We ran r²SCAN+rVV10 on hexagonal AlIn$_{3}$O$_{6}$ in P-6m2 and found that its electron effective mass is 0.24 electron masses.
We ran AM05 on rhombohedral BiYO$_{3}$ in R3c and found that its computed widest gap near the Fermi level is 3.268 eV and its computed gap between filled and empty levels is 3.268 eV. Experimentally, BiYO3 (defective fluorite-type cubic, Fm-3m) has a smallest direct gap of 3.6 eV (film, spectroscopic ellipsometry and optical transmission).
When a (001) film of SrCa4Au2 (about 8 Å thick (on the ordered crystal's own axes), with Y for the outermost Ca) is calculated with DFT (r2SCAN), the density of states within about 0.2 eV of the Fermi level is 1.127 states/eV per atom.
We ran DFT (r2SCAN) on a hexagonal SnAuHf$_{4}$N$_{2}$(11-20) slab in P-6m2 (film 6.5 angstroms in thickness) and found that its surface energy is 1.8 J/m².
When a tetragonal InY$_{4}$Se$_{3}$(100) slab in I4/mmm (film 11.6 angstroms in thickness) is calculated with r²SCAN+rVV10, the surface energy is 0.8 J/m².
When alpha-sodium trioxovanadate(V) is calculated with MACE-MPA-0 (machine-learned potential), the volume is 15 Å³ per atom. In the lab, NaVO3 (Cc) shows a volume of 13.74 Å³/atom (diffraction).
When monoclinic Cu$_{2}$UBa$_{2}$Se$_{5}$ in C2/m is calculated with hybrid DFT (HSE06) (remark: doubtful), the computed widest gap near the Fermi level is 1.301 eV.
When a neutral Sn antisite on the Mg site (5-fold site) in tetragonal Sn$_{2}$Mg$_{2}$Sr in P4/nmm (30-atom supercell, referenced to the pure elements) is calculated with SG4 (remark: doubtful: it includes the strain energy of another functional's geometry), the formation energy is 0.5 eV.